| formula | space group | case | lab value | theory | V/N [Å^3/atom] |
|---|---|---|---|---|---|
| YGe0.733Si0.267 | Cmcm | random alloy | - | DFT-r2SCAN | 22.4 |
| GaV4S8 | F-43m | - | volume 17.34 Å³/atom (diffraction) | DFT-r2SCAN | 17.6 |